Simulation summary

formula, symmetry, case, method, remark, result, experimental value
zincblende BAs, -, "-2.25% [110] uniaxial strain, lateral dimensions fixed", optB88-vdW, -, energy relative to the unstrained structure 7.037 meV/atom; uniaxial normal stress (compression negative) -7.273 GPa, -
TiNb2N3, P-6m2, -, GGA-PBEsol, -, density of electronic states g(E) within roughly 0.2 eV on either side of the Fermi level 0.396 states/eV per atom; Hill-averaged shear modulus GH 200.5 GPa; Young's modulus E in the Hill approximation 496.1 GPa; elastic modulus C11 575.5 GPa; elastic modulus C12 194.0 GPa; elastic modulus C13 126.3 GPa, -
trigonal MgGeAs₂, P3m1, -, GGA-PBEsol, -, mean atomic volume 25.2 Å3/atom, -
wurtzite ZnS, -, "(0001)-plane biaxial strain: +2.25%, cell clamped out of plane", Stillinger-Weber (force field), -, energy relative to the unstrained structure 9.393 meV/atom; ⟨σ∥⟩ (tension positive) 3.327 GPa, -
hexagonal TaB₂, -, -, WC, -, density of electronic states g(E) within roughly 0.2 eV on either side of the Fermi level 0.323 states/eV per atom; average Fermi velocity 8.881 10⁵ m/s, -
MoSi2-type Ti2Pd, I4/mmm, -0.75% biaxial strain in the (001) plane, revPBE, -, mean atomic volume 16.4 Å3/atom, unstrained Ti2Pd (I4/mmm): volume 16.00 Å³/atom (diffraction)
rhombohedral GeTe, -, -, GGA-PBEsol, -, elastic modulus C13 25.82 GPa; elastic modulus C33 56.64 GPa; elastic modulus C44 40.90 GPa; Poisson's ratio νH in the Hill approximation 0.198; longitudinal acoustic velocity (polycrystalline average) 3.733 km s⁻¹; polycrystalline shear wave velocity 2.290 km s⁻¹, "Poisson's ratio 0.27 (resonant ultrasound spectroscopy at room temperature), longitudinal speed of sound 2.98 km/s (polycrystal, 300 K, resonant ultrasound), transverse speed of sound 1.959 km/s (rhombohedral, ceramic, 300 K, ultrasonic flaw detector)"
Mo3TiN4, Pm-3m, -, GGA-PBEsol, doubtful, density of electronic states g(E) within roughly 0.2 eV on either side of the Fermi level 0.720 states/eV per atom, -
cubic BeTe, F4̄3m, "(110)-plane biaxial strain: +3.6%, cell clamped out of plane", PET-MAD-S 1.6 (machine-learned potential), -, energy relative to the unstrained structure 23.68 meV/atom; ⟨σ∥⟩ (tension positive) 4.316 GPa, -
trigonal La₂O₂Se, P3̄m1, +1.5% [0001] uniaxial strain, PET-MAD-S 1.6 (machine-learned potential), -, mean atomic volume 20.8 Å3/atom, unstrained La2O2Se (P-3m1): volume 20.44 Å³/atom (diffraction)
tetragonal Al₂TaRu₃, P4/mmm, -, GGA-PBEsol, -, volumetric mass density 10.62 g/cc; average nearest-neighbour interatomic distance 2.619 Å; cell length a 3.060 Å; c-axis length 8.992 Å; mean Al-site bond distance (CN = 8) 2.621 Å, -
cubic ZrSc₃N₄, Pm3̄m, -, GGA-PBEsol, doubtful, density of electronic states g(E) within roughly 0.4 eV on either side of the Fermi level 0.144 states/eV per atom, -
rhombohedral NaN₃, -, -, PET-MAD-S 1.6 (machine-learned potential), without LO-TO splitting, top zone-centre optical mode 2200 cm-1, -
trigonal NiSn₂, P3̄m1, -, GGA-PBE, -, mean atomic volume 21.7 Å3/atom, -
tetragonal TaNbAg₂, P4/mmm, -, GGA-PBEsol, -, average Fermi velocity 4.947 10⁵ m/s; Hill-averaged shear modulus GH 39.97 GPa; Young's modulus E in the Hill approximation 111.3 GPa; elastic modulus C11 285.2 GPa; elastic modulus C12 82.75 GPa; elastic modulus C13 148.8 GPa, -
rock-salt CaTe, Fm-3m, at 8 GPa, GGA-PBEsol, -, mean κ_lat (T = 300 K) 42.61 W/(m K); orientation-averaged phonon thermal conductivity at 300 K for isotopically pure material 48.15 W/(m K), -